* NbVS4 in C2/m: HSE06+D3(BJ) maximum local spin moment 1.420 μ_B
* SnGe5Si2 in I-4, Pb incorporated on the Sn sublattice, 1/5 substitution: DFT (r2SCAN) unit-cell parameter a 5.730 Å, unit cell dimension c 11.42 Å, average bond length at the dopant site (4 nearest neighbors) 2.667 Å, ΔV/V (per-atom volumes) 0.419 %
* cadmium telluride in Pmmn: Stillinger-Weber (force field) volume 39.8 Å³/atom; vs experimental value: CdTe (F-43m): volume = 34.01 Å³/atom (diffraction)
* Cu3Al in P3m1, (11-20) surface, 4.0 Å film: rev-vdW-DF2 work function 4.79 eV